When Zn3Hg3Se4Te2 (P3m1) (+3% (0001) biaxial strain) is calculated with B3LYP (remark: doubtful: the k-mesh, or the interpolation on it, may be too coarse), the calculated band gap is 0.40 eV.

When Sn3TaS2Se6 (P3m1) is calculated with mBEEF, the calculated band gap is 0.00 eV.

When CrNb5 (Cmmm) (-2% (001) biaxial strain) is calculated with GGA-PBEsol, the calculated band gap is 0.00 eV.

When Sr2IrO4 (P4/mmm) is calculated with r2SCAN meta-GGA, the calculated band gap is 0.98 eV. In the lab, Sr2IrO4 (I41/acd) shows a band gap of 0.62 eV (charge gap).

We ran DFT-LDA on FeCrNb4B4 (P4/m) and found that its calculated band gap is 0.00 eV.

We ran rev-vdW-DF2 on SnSi4 (I-4m2) (on the lattice of GeSi4) and found that its calculated band gap is 0.00 eV.

We ran GGA-PBEsol on Ga6Hg2CdHf3 (C2/m) (at p = 12 GPa) and found that its calculated band gap is 0.00 eV.

We ran GLLB-SC on ordered Ga0.5In0.5P0.5As0.5 (Pmm2) and found that its calculated band gap is 0.85 eV.

When BiGa2AlN4 (Fmm2) is calculated with revPBE0, the calculated band gap is 1.37 eV.

When Bi2SbTe3 (P-3m1) (under uniaxial strain of -4.5% in the [0001] direction, other dimensions fixed) is calculated with DFT-LDA, the calculated band gap is 0.00 eV.

We ran GGA-PBEsol on Ga3Al2N4Sb (Cm) (+1% biaxial strain in the (001) plane) and found that its calculated band gap is 0.00 eV.

When Xe (Im-3m) is calculated with DD-PBE0, the calculated band gap is 10.13 eV. As measured, Xe (Fm-3m) has a band gap of 9.33 eV (limit of the j=3/2 exciton series).

When Nb4Ta2Mo (C2/m) (at p = 9 GPa) is calculated with MS0, the calculated band gap is 0.00 eV.

We ran HSE06+D3(BJ) on C2H6N4Se2 (P21/c) (+1.5% biaxial strain in the (001) plane) and found that its calculated band gap is 2.09 eV.

We ran GGA-PBEsol on NbHfZnC (P2/m) and found that its calculated band gap is 0.00 eV.

We ran HSE06 hybrid DFT on Ga4CaO7 (C2/c) ([100]–[010] shear strain: +3%) (remark: doubtful: the cell may not be fully relaxed) and found that its calculated band gap is 4.44 eV.